Simulation summary

We ran r2SCAN with independent particles and G0W0's gap, at long wavelengths on orthorhombic CaO6SnTi2 (Pmn2_1) (gap: G0W0, wavelength: 633, thickness: 500) and found that its independent-particle refractive index in the long-wavelength limit is 2.33 and its Δn(ω→0) in the IPA is 0.130. We ran r2SCAN, at 300 K with vibrations on cubic Cr4GeS8 (F-43m) and found that its r2SCAN volume at room temperature including vibrational effects is 18.67 Å³ per atom. When low-temperature tetragonal CoLa2O4 is calculated with r²SCAN, the bulk elastic modulus is 132 GPa. We ran AMSET without the carriers' screening of phonons (r2SCAN's bands fitted to HSE06's, with spin-orbit coupling) on AuAsS (Pca21) and found that its AMSET-calculated electron mobility μe at 600 K is 123 cm²/(V s), its peak n-type thermoelectric power factor S²σ at 600 K from AMSET is 30.4 μW/(cm K²), its AMSET thermopower at n = 10¹⁹ cm⁻³ and T = 600 K is -352 μV K⁻¹, its peak n-type ZT at 600 K with an assumed lattice thermal conductivity is 1.05, its second-best-axis μn at 600 K computed with AMSET is 130 cm²/(V s) and its 1/τ_POP (electrons, pure crystal, 600 K) is 27.4 per ps. We ran full matrix elements in PBEsol, on HSE06's bands on tetragonal Ga2GeN4Zn (I-42m) and found that its electron mobility calculated with full electron–phonon matrix elements is 1600 cm²/(V s). We ran r²SCAN on Ti3TlN (Pm-3m) and found that its bulk elastic modulus is 153 GPa. When MgGeAs2 (I-42d) (start: r²SCAN, carriers: electrons) is calculated with G0W0 from r2SCAN, the me* (G0W0, lightest direction) is 0.12 m₀, the maximum eigenvalue of the G0W0 electron effective mass tensor is 0.13 m₀, the G0W0 electron density-of-states effective mass is 0.12 m₀, the assured G0W0 electron DOS effective mass is 0.12 m₀, the electron Fermi-surface complexity factor from one-shot GW is 0.9 and the assured Fermi surface complexity factor for electrons from G0W0 is 0.9. When the monoclinic Na5Pd2Tl5 (312) surface (C2/m) is calculated with r²SCAN, the work function Φ is 2.7 eV. We ran r2SCAN+rVV10 on tetragonal Ag4Au4Sn (I4/mmm) and found that its D_calc is 13.96 g/cm³, its ΔE vs. competing phases is 32 meV atom⁻¹, its cohesive energy is 3.54 eV/atom and its Fermi-level density of states is 0.27 per eV per atom. When monoclinic Na2O6TeZr (P2_1/c) (element: Zr) is calculated with harmonic phonons in HSE06 (as a correction to r2SCAN's), the rms vibrational amplitude of zirconium along a single axis at 0 K with the HSE06 hybrid functional is 0.0313 Å and the rms vibrational amplitude of zirconium along a single axis at 298 K with the HSE06 hybrid functional is 0.055 Å. When trigonal C2Nb2Ti (P-3m1) is calculated with r²SCAN, the D_calc is 6.78 g/cm³, the ΔE vs. competing phases is 66 meV atom⁻¹, the cohesive energy is 7.23 eV/atom and the Fermi-level density of states is 0.64 per eV per atom. When tetragonal Ga2SbSe4 (P4/nnc) is calculated with HSE06+D3, the atomic volume is 25 Å³ per atom. We ran r2SCAN+rVV10 on trigonal Sb2SnTe3 (P-3m1) and found that its shear modulus G is 8 GPa and its E-modulus is 24 GPa. We ran phonons at Γ and the response to a field (r2SCAN) on orthorhombic Cu2RbS4Ta (Ama2) and found that its static dielectric constant εs (AMSET input) is 7.6 and its effective polar-mode energy Epo is 11 meV. We ran r²SCAN on tetragonal LaPRh (I4_1md) and found that its minimum over directions of the phonon-limited resistivity ρ at room temperature (r2SCAN, with SOC correction if any) is 65.22 uOhm cm. When the hexagonal GeTa2V3 (11-22) surface (P6_3/mmc) is calculated with r²SCAN, the surface energy is 2.5 J m⁻². When orthorhombic SeTe2Zn3 (Imm2) (temperature: 300) is calculated with Boltzmann equation in PBEsol, the isotropic average of κph at room temperature from the Peierls-Boltzmann equation at the PBEsol level is 10.94 W m-1 K-1, the smallest eigenvalue of κ_lat (PBEsol, phonon BTE, T = 300 K) is 10.69 W m-1 K-1, the lattice thermal conductivity anisotropy κ_max/κ_min at room temperature (PBEsol, BTE) is 1.06, the average phonon linewidth-to-frequency ratio at room temperature from the Boltzmann transport equation with PBEsol is 1.09 % and the ratio of off-diagonal to total phonon thermal conductivity at room temperature in a PBEsol BTE calculation is 0.83 %. When cubic scandium sesquioxide (Ia-3) (temperature: 600) is calculated with Boltzmann equation in PET-MAD, on a structure that the potential relaxed and DFT didn't, the average κL at 600 K (MLIP, BTE) is 6.41 W m-1 K-1, the largest eigenvalue of the κl tensor at 600 K (MLIP + BTE) is 6.41 W m-1 K-1, the lattice thermal conductivity along the least conductive direction at 600 K (BTE, machine-learned potential) is 6.41 W m-1 K-1, the lattice thermal conductivity anisotropy ratio κ_max/κ_min at 600 K (BTE, machine-learned potential) is 1.00, the direction-averaged LTC in the isotopically pure limit at 600 K (MLP-based phonon BTE) is 6.41 W m-1 K-1 and the avg. phonon linewidth/frequency (600 K, BTE, ML potential) is 3.20 %. We ran r2SCAN+rVV10 on monoclinic AsCuIn2S2 (Cm) and found that its shear modulus G is 26 GPa and its E-modulus is 70 GPa. In experiments on BiB3O6 (C2), the band gap is 4.55 eV (single crystal). We ran HSE06 on alpha-BiB3O6 (C2) and found that its calculated minimum direct energy gap is 5.85 eV and its bandgap calculated with spin–orbit coupling (SOC) is 4.85 eV. We ran r²SCAN on the tetragonal AuOSc3 (100) surface (I4/mcm) and found that its work function Φ is 2.6 eV. We ran r²SCAN on the rhombohedral F3NaPb (01-12) surface (R3c) and found that its surface energy is 0.3 J m⁻². When triclinic O11V6 (P-1) is calculated with r2SCAN, with independent particles, the 365 nm k value of the film is 0.60 and the film refractive index at 365 nm is 2.65. We ran r²SCAN on Sc2BiSe (P63/mmc) and found that its atomic volume is 24 Å³ per atom.